Calculated properties

trigonal Ag2RhO2F [P-3m1] by SOGGA11 (remark: without LO-TO splitting) → top optical phonon 438 cm-1
trigonal ordered Hf0.5Ti1.5SiC3 [P3m1] by PBEsol (remark: without LO-TO splitting) → top optical phonon 790 cm-1
monoclinic PbZn4Te3Se2 [C2/m] by r2SCAN (remark: without LO-TO splitting) → top optical phonon 173 cm-1
tetragonal ordered ZnSe0.25S0.5Te0.25 [I-4], +2% biaxial strain in (100), no Poisson relaxation by r2SCAN (remark: without LO-TO splitting) → top optical phonon 282 cm-1
hexagonal NaBeSb [P63/mmc] by PBEsol (remark: without LO-TO splitting) → top optical phonon 533 cm-1
tetragonal RbNa4CuO2Se [P4/mmm] by PBEsol (remark: without LO-TO splitting) → top optical phonon 654 cm-1
rhombohedral ordered In0.6Ga0.4As0.2Sb0.8 [R3m], uniaxial [0001] strain of -1.5% by r2SCAN (remark: without LO-TO splitting) → top optical phonon 245 cm-1
orthorhombic AgAl3 [Pmmm] by BEEF-vdW (remark: without LO-TO splitting) → top optical phonon 289 cm-1
rhombohedral RaSrSTe [R3m], under uniaxial strain of +3% in the [0001] direction, other dimensions fixed by r2SCAN (remark: without LO-TO splitting) → top optical phonon 173 cm-1
rhombohedral ScI3 [R-3], +3% biaxial strain in (0001), no Poisson relaxation by r2SCAN+D3(BJ) (remark: without LO-TO splitting) → top optical phonon 245 cm-1
tetragonal FePd3 [I4/mmm] by SevenNet-l3i5 (machine-learned potential) (remark: without LO-TO splitting) → top optical phonon 203 cm-1
tetragonal Zn3SnSeTe3 [P4/mmm] by PET-OMAD-S (machine-learned potential) (remark: without LO-TO splitting) → top optical phonon 180 cm-1
CsCl-type NiMn, uniaxial [111] strain of +3% by LDA (remark: without LO-TO splitting) → top optical phonon 265 cm-1
trigonal GeGaAsTe [P3m1] by rev-vdW-DF2 (remark: without LO-TO splitting) → top optical phonon 280 cm-1
tetragonal In6PAs3Sb2 [P-4m2] by PBEsol (remark: without LO-TO splitting) → top optical phonon 286 cm-1
orthorhombic Al5P3O3 [Pmm2] by PBEsol (remark: without LO-TO splitting) → top optical phonon 1052 cm-1
monoclinic HfSnPt2Se8 [P2/m] by rVV10 (remark: doubtful: differences from other cells or methods may come from unequal k-meshes, smearings or other settings; without LO-TO splitting) → top optical phonon 220 cm-1
ScCu4Cd [F-43m], -2.4% biaxial strain in the (110) plane by r2SCAN (remark: without LO-TO splitting) → top optical phonon 326 cm-1
tetragonal Fr2RbH3 [I4/mmm] by PBEsol (remark: without LO-TO splitting) → top optical phonon 631 cm-1
rhombohedral ordered In0.2Ga0.2Al0.6N [R3m] by r2SCAN (remark: without LO-TO splitting) → top optical phonon 858 cm-1
trigonal Hg3SSe2 [P3m1] by Stillinger-Weber (force field) (remark: without LO-TO splitting) → top optical phonon 338 cm-1
orthorhombic ordered MgSn0.5Ge0.5N2 [Pmn21] by PET-OMat-S+D3(BJ) (machine-learned potential) (remark: without LO-TO splitting) → top optical phonon 707 cm-1
rhombohedral KB2AsO6 [R-3] by r2SCAN (remark: without LO-TO splitting) → top optical phonon 1238 cm-1
tetragonal K4GaBr5 [I4] by PET-OMat-S (machine-learned potential) (remark: without LO-TO splitting) → top optical phonon 116 cm-1
rhombohedral KY2BiO6 [R3], P = 8 GPa by r2SCAN (remark: without LO-TO splitting) → top optical phonon 671 cm-1
tetragonal ordered Sc0.5Al0.5N [P4/mmm], (001) biaxial strain, ε = -1.2% by r2SCAN (remark: without LO-TO splitting) → top optical phonon 646 cm-1
tetragonal AgCuCdSiSe4 [I-4] by PBEsol (remark: without LO-TO splitting) → top optical phonon 394 cm-1
monoclinic CsInI2 [C2/c] by PET-OMat-S (machine-learned potential) (remark: without LO-TO splitting) → top optical phonon 73 cm-1
Sc2AsPO6 [R3m] by r2SCAN (remark: without LO-TO splitting) → top optical phonon 850 cm-1
hexagonal Nb3N [P-6m2], in the unit cell of Re3N by HSE06 (remark: without LO-TO splitting) → top optical phonon 764 cm-1
Mn2As [P4/nmm] by SevenNet-l3i5 (machine-learned potential) (remark: without LO-TO splitting) → top optical phonon 309 cm-1
cubic PtS2 [Fd-3m] by PBEsol (remark: without LO-TO splitting) → top optical phonon 348 cm-1; vs experimental value: PtS2 (P-3m1): highest zone-centre phonon = 343 cm⁻¹ (film, Raman)